First-principles data

r2SCAN run on ordered Cd0.25Hg0.25Zn0.5S in #160, Sb_S center (next to 3 Hg and 1 Zn), substituted fraction x = 1/16 (remark: doubtful: the moment doesn't fit the electron count, so bands are partly filled on this k-mesh) finished: net spin magnetic moment per cell = 0.778 μ_B, highest spin magnetic moment among all atomic sites = 0.173 μ_B
PBE0+D3(BJ)-ATM run on ordered Al0.375Ga0.625Te0.25Se0.25S0.5, sheet (remark: doubtful: it includes the strain energy of another functional's geometry) finished: mixing energy relative to isostructural Al4TeSeS2 and Ga4TeSeS2 sheets = -1.851 meV atom⁻¹
PBEsol run on LiGeTaO5 in #15 finished: average nearest-neighbor distance around Ge (CN = 4) = 1.755 Å
RPBE run on TiGe2O6(001) in #5, slab thickness = 5.8 Å (remark: doubtful: it includes the strain energy of another functional's geometry) finished: surface energy = 1.44 J m-2
WC run on iron (Fe) in #225 (remark: doubtful) finished: density of states N(E) averaged over approximately EF ± 0.4 eV = 1.621 states/eV per atom
PBE run on WVO4 in Cmmm, (010) surface, 10.1 Å film (remark: doubtful: it includes the strain energy of another functional's geometry) finished: surface energy = 0.86 J m-2
PBEsol run on silver indium sulfide (AgInS2) in #33, (100) surface, slab thickness = 10.5 Å finished: theoretical Eg (direct) = 0.815 eV [lab value: bulk AgInS2 (Pna21): band gap = 1.98 eV (300 K, polarized electroreflectance)]
PET-OMat-S (machine-learned potential) run on ordered HfRuAs0.5P0.5 in #174, Si_As center (next to 6 Hf and 3 Ru), substituted fraction x = 1/6 finished: ΔE_sub = -0.35 eV
revPBE run on InTaS2Se2 in P21/c, As substituting for S, 12.5% As (remark: doubtful: the average over energy may be far from the value at the Fermi level itself, and can even change the other way) finished: density of states N(E) averaged over approximately EF ± 0.4 eV = 0.292 states/eV per atom
rigid-ion Morse (force field) run on ordered Sn0.5Si0.5O2(100) in #113, slab thickness = 4.5 Å finished: surface energy = 1.30 J m-2
PBE run on Sn3Si3Ge10 in Imm2, neutral Ge-on-Sn antisite (next to 2 Ge and 2 Si), 32-atom cell, from the pure elements finished: E_f = -0.04 eV
PBEsol run on La2SO6 in #15 finished: volume per atom = 13.5 Å^3/atom